Calculated properties

Fe4Co3Ir (Im-3m); r²SCAN; largest atomic moment 3.20 μB; magnetisation 2.27 T; size of the spin polarisation at Fermi level 35 %; lead of parallel spins over the best other order 195 meV per magnetic atom
K6Cu3MnTa2Se4S8 (Fddd); r²SCAN (remark: the magnetic order is undecided); largest atomic moment 2.45 μB; magnetisation 0.04 T; lead of parallel spins over the best other order 0.0 meV per magnetic atom
TlTi2OTe2 (P4/mmm); r²SCAN; largest atomic moment 0.67 μB; magnetisation 0.00 T; size of the spin polarisation at Fermi level 0.00 %; lead of parallel spins over the best other order -62 meV per magnetic atom
Cs8Co3MnW2Re2N14 (P1); r²SCAN; largest atomic moment 3.42 μB; magnetisation 0.00 T; lead of parallel spins over the best other order -94 meV per magnetic atom
LiCu4O8 (C2/m); r²SCAN; largest atomic moment 0.99 μB; magnetisation 0.00 T; size of the spin polarisation at Fermi level 0.00 %; lead of parallel spins over the best other order -13 meV per magnetic atom
Mn5Ge4O18 (C2/m); r²SCAN (remark: the magnetic order is undecided); largest atomic moment 2.47 μB; magnetisation 0.14 T; lead of parallel spins over the best other order -31 meV per magnetic atom
Ag8Ru8O27 (Pm); r²SCAN; largest atomic moment 1.12 μB; magnetisation 0.03 T; size of the spin polarisation at Fermi level 3 %
RbV7O16 (P1); r²SCAN (remark: the magnetic order is undecided); largest atomic moment 0.71 μB; magnetisation 0.00 T; size of the spin polarisation at Fermi level 0.00 %
CaY8Mn7O24 (P-1); r2SCAN+U; largest atomic moment 3.37 μB; magnetisation 0.68 T; lead of parallel spins over the best other order 6 meV per magnetic atom
alpha-NaFeO2; r²SCAN; largest atomic moment 3.90 μB; magnetisation 0.00 T; lead of parallel spins over the best other order -18 meV per magnetic atom; vs experiment: saturation moment per atom 1.25 μB (in a saturating field, pulsed-field magnetization to 25 T); NaFeO2 (β, Pna21): ordered moment 4.2 μB (for Fe, 290 K)
Y2AlSi (P21/m); r²SCAN; largest atomic moment 0.11 μB; magnetisation 0.00 T; size of the spin polarisation at Fermi level 0.00 %; lead of parallel spins over the best other order -7 meV per magnetic atom
Pb3Ir3O11 (Pn-3); r²SCAN; largest atomic moment 0.40 μB; magnetisation 0.00 T; size of the spin polarisation at Fermi level 0.00 %; lead of parallel spins over the best other order -12 meV per magnetic atom
MgRhIr2O8 (Immm); r²SCAN; largest atomic moment 0.49 μB; magnetisation 0.00 T; size of the spin polarisation at Fermi level 0.00 %; lead of parallel spins over the best other order -13 meV per magnetic atom
FeBAs (Cmcm); r²SCAN (remark: the magnetic order is undecided); largest atomic moment 1.63 μB; magnetisation 0.00 T; size of the spin polarisation at Fermi level 0.00 %; lead of parallel spins over the best other order -2 meV per magnetic atom
pyrite-type CoTe2; r2SCAN+rVV10; largest atomic moment 1.10 μB; magnetisation 0.18 T; size of the spin polarisation at Fermi level 83 %; lead of parallel spins over the best other order 119 meV per magnetic atom
Ta3Co2Au3 (P4/mmm); r²SCAN; largest atomic moment 1.58 μB; magnetisation 0.00 T; size of the spin polarisation at Fermi level 0.00 %; lead of parallel spins over the best other order -30 meV per magnetic atom
Co8AlTi3TcSi16O51 (P1); r2SCAN+U+rVV10 (remark: the magnetic order is undecided); largest atomic moment 2.58 μB; magnetisation 0.24 T; lead of parallel spins over the best other order 0.0 meV per magnetic atom
NaNiAsO4 (R-3); r2SCAN+U+rVV10; largest atomic moment 1.71 μB; magnetisation 0.00 T; lead of parallel spins over the best other order -5 meV per magnetic atom
VW6MnZn8Al16 (Pm); r2SCAN+rVV10 (remark: the magnetic order is undecided); largest atomic moment 3.05 μB; magnetisation 0.06 T; size of the spin polarisation at Fermi level 28 %; lead of parallel spins over the best other order 1 meV per magnetic atom
Sr7LaFeNb15O48 (P1); r²SCAN (remark: the magnetic order is undecided); largest atomic moment 3.10 μB; magnetisation 0.05 T; lead of parallel spins over the best other order 0.0 meV per magnetic atom
Ca7AgMg16F48 (C2/m); r2SCAN0 (remark: the magnetic order is undecided); largest atomic moment 0.70 μB; magnetisation 0.01 T
ZrV2N3 (Immm); r²SCAN; largest atomic moment 1.48 μB; magnetisation 0.00 T; size of the spin polarisation at Fermi level 0.00 %; lead of parallel spins over the best other order -220 meV per magnetic atom
Eu4ZrN4 (C2/c); r²SCAN; largest atomic moment 6.62 μB; magnetisation 2.09 T; size of the spin polarisation at Fermi level 95 %; lead of parallel spins over the best other order 24 meV per magnetic atom
Sc3CrO6 (R-3); r²SCAN (remark: the magnetic order is undecided); largest atomic moment 2.43 μB; magnetisation 0.00 T; lead of parallel spins over the best other order -1 meV per magnetic atom